Simulation summary

## tungsten disulfide (P6<sub>3</sub>/mmc), 2D sheet, N = 5 layers
PBE+D3(BJ) results
CBM depth below vacuum: 4.08 eV
lab value: WS2 (R3m): electron affinity 3.62 eV (film, 1 layer, inverse photoemission with UPS)

## FeCo2Pt3 (C2/m)
GGA-PBE results
shortest interatomic distance d<sub>min</sub>: 2.657 Å

## PdNiSi<sub>2</sub> (100) surface (Pmn2<sub>1</sub>), 10.2 Å slab
GGA-PBEsol results
work function φ: 4.78 eV

## NaAgCl<sub>2</sub> (110) surface (P4/mmm), 11.0 Å slab
r²SCAN results
CBM depth below vacuum: 3.19 eV